DFT results

Calculations on Ni2In3 (space group P-3m1) with HSE06 (remark: doubtful: it includes the strain energy of another functional's geometry) yield an E_f of -0.27 eV per atom. Measurements on Ni2In3 (P-3m1) find a formation enthalpy of -103.6 kJ/mol, or -0.2147 eV/atom (298.15 K, experimental value quoted from Schmid).
Calculations on YNiS3 (space group Pnma) (-3% biaxial strain in the (001) plane) with SOGGA yield a mean density of states in a window of roughly ±0.4 eV centred on EF of 0.518 states/eV per atom.
With r2SCAN, we obtain for CaCuOTe (space group P4/nmm) (remark: doubtful) a mean density of states in a window of roughly ±0.2 eV centred on EF of 0.755 states/eV per atom.
Calculations on TiCoIrAl (space group P4_222) with PET-OMat-S (machine-learned potential) yield an E_f of -0.76 eV per atom.
Calculations on BeTe (space group F-43m) (+1.6% biaxial strain in the (111) plane, other dimensions held) with B3PW91 yield a theoretical smallest direct gap of 4.724 eV. In the lab, unstrained BeTe (zinc blende, F-43m) shows a smallest direct gap of 4.1 eV (300 K, optical reflection).
Calculations on Tl2PdF3Br (space group Amm2) (+4.5% shear deformation between [001] and [100]) with PBEsol yield a hole effective mass (harmonic mean over directions) of 0.866 m0, a ΔE vs. the undeformed cell of 0.949 meV atom⁻¹ and a τ_shear of 0.297 GPa.
Calculations on GeI3F (space group Pnma) (under 4.5 GPa pressure) with r2SCAN+D3(BJ) yield a cell length a of 8.387 Å, a unit-cell edge length b of 10.64 Å, a c lattice constant of 6.623 Å, a volumetric mass density of 5.308 g/cm^3, a mean NN distance of 2.180 Å and a Ge-site bond distance averaged over the first neighbor shell of 1.745 Å.
With r2SCAN, we obtain for stannous sulfide (space group I4/mmm) an E_f of -0.44 eV per atom. When SnS (Pnma) is measured, the formation enthalpy is -100 kJ/mol (298 K).
Calculations on SrCo3V4O12 (space group Im-3) (on the lattice of CaCo3V4O12) with PBEsol (remark: doubtful) yield a mean density of states in a window of roughly ±0.4 eV centred on EF of 0.829 states/eV per atom and a spin polarisation near the Fermi level of -26.13 %.
With r2SCAN, we obtain for WTeO6 (space group P6/mmm) a volumetric mass density of 5.787 g/cm^3, a mean NN distance of 1.895 Å, a cell length a of 7.317 Å and a c lattice constant of 7.566 Å.
With PET-MAD-S 1.6+D3(BJ) (machine-learned potential), we obtain for GaB3N2As2 (space group Pmm2) an E_f of 0.22 eV per atom.
With HSE06, we obtain for ordered AlP0.2Sb0.8 (space group R3m) (biaxially strained by +1% in the (0001) plane) a theoretical VBM–CBM gap of 0.90 eV.
Calculations on Ca2Ag8BiSb (space group P-4m2) with LDA yield a mean density of states in a window of roughly ±0.4 eV centred on EF of 0.340 states/eV per atom.
Calculations on Mg2Cd3Se3Te2 (space group R3m) (-4.5% biaxial strain in the (10-10) plane, other dimensions held) with PBEsol yield a ΔE vs. the undeformed cell of 42.82 meV atom⁻¹ and an average in-plane stress (tensile positive) of -5.372 GPa.
Calculations on Ti2SbBi (space group R-3m) with HSE06 yield an E_f of -0.18 eV per atom.
Calculations on Sc3As4 (space group I-43d) with PET-OMat-S (machine-learned potential) yield an E_f of -0.93 eV per atom.
Calculations on Cs2PdF3Br (space group Amm2) with r2SCAN (remark: doubtful) yield a hole effective mass (harmonic mean over directions) of 3.749 m0.
Calculations on La2TaNbO8 (space group C2) with LC-ωPBE yield a theoretical smallest direct gap of 11.06 eV.
With PBEsol, we obtain for Ag3NO3Se (space group R3c) (ε_[1-100] = +1.5%, uniaxial) (remark: doubtful) a hole effective mass (harmonic mean over directions) of 1.356 m0.
Calculations on Ni6PdCo (space group P4/mmm) with MACE-MPA-0 (machine-learned potential) yield a single-crystal elastic constant C44 of 129.4 GPa, a Poisson's ratio (Hill) of 0.306, a vL (polycrystal) of 5.931 km s⁻¹, a S-wave velocity of the polycrystalline material of 3.134 km s⁻¹ and an elastic Debye temperature θD of 461.4 K.
With evGW0@r2SCAN, we obtain for cupric molybdate (space group Cmcm) (ε_[100] = +1.6%, uniaxial) a theoretical VBM–CBM gap of 4.08 eV.
Calculations on CaPdInGe (space group R3m) with PBEsol yield a mean density of states in a window of roughly ±0.2 eV centred on EF of 0.432 states/eV per atom and an average vF of 6.297 10⁵ m/s.
With MACE-MPA-0 (machine-learned potential), we obtain for CoInGe (space group P4/nmm) an atomic volume of 17.0 Å³/atom.
With vdW-DF3-opt1, we obtain for Cu2CdSnSeTe3 (space group Cm) (remark: doubtful: it includes the strain energy of another functional's geometry) an E_f of -0.18 eV per atom.